At the r²SCAN level, La6CdIn (Fm-3m, cubic) shows a volume of 33 Å³/atom.
At the r²SCAN+rVV10 level, Ba3ReN3 (P63/m, hexagonal) shows a volume of 23 Å³/atom.
According to r²SCAN, GaSiAsP2 (Pnma, orthorhombic) has a volume of 21 Å³/atom.
At the optB86b-vdW level, HgBi2Po4 (R-3m, rhombohedral) shows a volume of 35 Å³/atom.
Experimentally, TeO2 (P212121) has a volume of 15.23 Å³/atom (diffraction). According to r²SCAN+rVV10, TeO2 (P212121, orthorhombic) (nonmagnetic calculation) has a volume of 15 Å³/atom.
According to r²SCAN, Au2Sn (Pnma, orthorhombic) has a volume of 21 Å³/atom.
According to r²SCAN+rVV10, KPtSi (Pnma, orthorhombic) has a volume of 28 Å³/atom.
As measured, Ag2O3 (Fdd2) has a volume of 12.36 Å³/atom (diffraction). According to r²SCAN+D4, Ag2O3 (Fdd2, orthorhombic) (nonmagnetic calculation) has a volume of 12 Å³/atom.